TiNbRu2Co2 in Imm2, +2.25% biaxial strain in the (010) plane, other dimensions held
functional: DFT (r2SCAN)
D(E) averaged from about 0.2 eV below to about 0.2 eV above E$_F$: 1.233 states/eV per atom
strain energy per atom: 22.48 meV/atom
average in-plane stress (tensile positive): 11.02 GPa

sodium phosphide in No. 221
functional: MACE-MPA-0 (machine-learned potential)
isotropic aggregate V$_P$: 4.895 km/s
v$_t$ (polycrystal): 2.781 km/s
elastic Debye temperature θ$_D$: 266.9 K

NbCo$_2$Si in No. 225
functional: rSCAN
volume: 12.6 Å^3/atom

RuZn$_7$ in No. 225
functional: DFT (PBEsol)
D(E) averaged from about 0.2 eV below to about 0.2 eV above E$_F$: 0.479 states/eV per atom

Zr2Ta3Cr in R-3m, -1.2% uniaxial strain along [1-100]
functional: DFT (PBEsol)
spectral reflectance at 589 nm: 61.99 %
n at 589 nm: 4.051
optical extinction coefficient at a wavelength of 589 nm: 4.138
n at 193 nm: 1.399
optical extinction coefficient at a wavelength of 193 nm: 2.730

sulfur in No. 14
functional: rev-vdW-DF2
remark: doubtful
direction-averaged hole mass m$_h$ (harmonic mean): 1.547 m₀

cesium lead iodide in No. 63
functional: MS2
volume: 46.4 Å^3/atom
measured: CsPbI3 (Pnma): volume = 44.51 Å³/atom (295 K, diffraction)

In$_3$As$_2$Sb in No. 71, +2% biaxial strain parallel to (001)
functional: PET-OMAD-S (machine-learned potential)
strain energy per atom: 4.511 meV/atom
average in-plane stress (tensile positive): 1.472 GPa

Rb$_2$LaReN$_4$ in No. 82
functional: mBJ
remark: doubtful
CBM effective mass: 1.36 m₀

NbW$_2$Mo$_3$Co$_7$ in No. 160
functional: DFT (PBEsol)
D(E) averaged from about 0.4 eV below to about 0.4 eV above E$_F$: 1.171 states/eV per atom
spin polarization near E$_F$: -4.82 %
largest atomic spin magnetic moment: 0.872 μB

CdZnSnO$_4$ in No. 10
functional: DFT (PBEsol)
strong-absorption onset (α = 10 μm⁻¹): 2.666 eV
spectral reflectance at 589 nm: 17.71 %
n at 589 nm: 2.418
optical extinction coefficient at a wavelength of 589 nm: 0.268
n at 193 nm: 2.219
optical extinction coefficient at a wavelength of 193 nm: 0.898

gadolinium fluorosulfide in No. 129
functional: B3PW91
net magnetization: 2.33 μB per atom

Ga$_3$Al$_3$P$_4$Sb$_2$ in No. 156
functional: hybrid DFT (HSE06)
bulk modulus B$_0$: 73 GPa

TaPt$_3$Se$_8$ in No. 12, uniaxially strained by +0.8% along [001]
functional: rVV10
D(E) averaged from about 0.4 eV below to about 0.4 eV above E$_F$: 0.350 states/eV per atom
strain energy per atom: 0.421 meV/atom
uniaxial stress (tension positive): 0.651 GPa

CdZn3S4 in P-4m2
functional: DFT (r2SCAN)
volume: 20.9 Å^3/atom

C4H6O2Se2 in P-1, on the lattice of C4H6O2S2
functional: r2SCAN+D3(BJ)
remark: without LO-TO splitting
highest optical phonon frequency at Γ: 3174 cm⁻¹

InAl$_5$PSb$_5$ in No. 156
functional: hybrid DFT (HSE06)
calculated E$_{gap}$: 0.40 eV

CaInVF$_6$ in No. 149
functional: hybrid DFT (HSE06)
net magnetization: 0.22 μB per atom

LiBiO3 in R3c
functional: DFT (r2SCAN)
calculated E$_{gap}$: 1.02 eV
measured: LiBiO3 (Pccn): optical gap = 1.8 eV (diffuse reflectance)

MgV$_5$O$_{12}$ in No. 5, uniaxially strained by +1% along [100]
functional: DFT (PBEsol)
D(E) averaged from about 0.4 eV below to about 0.4 eV above E$_F$: 0.372 states/eV per atom
spin polarization near E$_F$: 50.34 %
largest atomic spin magnetic moment: 1.384 μB
strain energy per atom: 0.314 meV/atom
uniaxial stress (tension positive): 0.784 GPa

BiOI, sheet, +2.25% biaxial strain in its plane
functional: rSCAN
ionisation energy: 6.80 eV

C$_{26}$H$_{12}$F$_2$N$_2$O$_4$ in No. 14
functional: HISS
calculated direct band gap: 2.764 eV

Sr$_2$Al$_2$O$_5$ in No. 71
functional: DFT (r2SCAN)
CBM effective mass: 0.50 m₀

Zr$_2$Mo$_2$CN$_3$ in No. 44, uniaxially strained by +1% along [010]
functional: DFT (PBEsol)
D(E) averaged from about 0.2 eV below to about 0.2 eV above E$_F$: 0.426 states/eV per atom
strain energy per atom: 1.971 meV/atom
uniaxial stress (tension positive): 5.774 GPa